DFT results

FeMnB2 [Pmn21] / PBEsol / net magnetic moment 0.79 μB/atom; vs lab value: FeMnB2 (alloy, Pnma): saturation moment per atom 0.6816 μB (magnetometry)
cadmium manganese nickel oxide Cd2MnNiO4 [P3m1, No. 156], superlattice, 1/1 stacking / rSCAN (remark: not the ground state) / net magnetic moment 0.85 μB/atom
vanadium ditelluride (VTe2), nanosheet, 2L, θ = 180°, Te atop V / WC / net magnetic moment 0.31 μB/atom
Mn2AsP [Pmc21, No. 26], superlattice, 1/1 stacking / LDA / net magnetic moment 0.72 μB/atom
cobalt chloride (CoCl2), nanosheet, bilayer, 0° twist, Cl atop Cl / LDA / net magnetic moment 1.00 μB/atom
Co-Pd-Ni compound CoPdNi [P3m1, No. 156] / PBEsol / net magnetic moment 0.93 μB/atom
Ag4CoCuSn2 [Pm], 1 + 1 superlattice / r²SCAN / net magnetic moment 0.18 μB/atom
manganese cobalt silicide MnCoSi [P63/mmc, No. 194] / PBEsol / net magnetic moment 0.81 μB/atom
WMoCo6 [P-6m2] / RPBE / net magnetic moment 0.21 μB/atom
copper cobalt nitride Cu2Co2N [P4/mmm, No. 123] / rSCAN / net magnetic moment 0.64 μB/atom
La-Gd-Pt-Bi compound LaGdPt2Bi2 [P-4m2, No. 115], superlattice, 1/1 stacking / r²SCAN / net magnetic moment 1.17 μB/atom
Co3SiGe [P3m1], 2 + 2 superlattice / PBE / net magnetic moment 0.32 μB/atom
Fe-Pd-Ni-Pt compound FePdNiPt [P4/mmm, No. 123], superlattice, 1/1 stacking / PBEsol / net magnetic moment 1.14 μB/atom
lead zirconium ruthenium oxide Pb2ZrRuO6 [R3m, No. 160] / PBE / net magnetic moment 0.20 μB/atom
Ti-Co-Al compound TiCo2Al [P4/mmm, No. 123] / rSCAN / net magnetic moment 0.25 μB/atom; vs lab value: TiCo2Al (Fm-3m): saturation moment per atom 0.185 μB
MnFeNi2Ge2 [P-3m1], 1 + 1 superlattice / optB86b-vdW / net magnetic moment 0.81 μB/atom
VNbZr2Hf2N6 [P3m1, No. 156], superlattice, 1/1 stacking / HSE06 (remark: not the ground state) / net magnetic moment 0.21 μB/atom
rhodochrosite (manganese carbonate) / LDA (remark: not the ground state) / net magnetic moment 1.00 μB/atom
L10 PdNi, superlattice, 1/1 stacking / r²SCAN / net magnetic moment 0.60 μB/atom
DyLuPt2Bi2 [P-4m2], 1 + 1 superlattice / r²SCAN / net magnetic moment 0.80 μB/atom
Mn-Fe-Sn compound Mn3Fe3Sn2 [P-6m2, No. 187] / LDA / net magnetic moment 1.37 μB/atom
Co-Ni-Pt-Cu compound Co2NiPtCu4 [P4mm, No. 99], superlattice, 1/1 stacking / PBE / net magnetic moment 0.50 μB/atom
Zr-Al-Fe compound ZrAlFe4 [F-43m, No. 216], superlattice, 1/1 stacking / SCAN / net magnetic moment 1.15 μB/atom
Mn-Ni-Zn compound MnNi3Zn4 [P4/mmm, No. 123] / PBE / net magnetic moment 0.37 μB/atom